cubic BaFeO3 in Pm-3m, -1.2% uniaxial strain along [111] | optPBE-vdW | atomic volume: 12.3 Å³/atom; vs expt.: unstrained BaFeO3 (R3m): volume = 13.08 Å³/atom (293 K, diffraction)
tetragonal titanium vanadium germanide Ti4VGe3 in I4/mcm, tetragonal | PET-OMAD-S (machine-learned potential) | atomic volume: 15.0 Å³/atom
tetragonal hafnium germanide Hf2Ge in I4/mcm, tetragonal, uniaxial strain ∥ [001]: +1.5% | PBEsol | atomic volume: 18.9 Å³/atom
La2ZnPtO6 in R-3 | MACE-MPA-0 (machine-learned potential) | atomic volume: 12.9 Å³/atom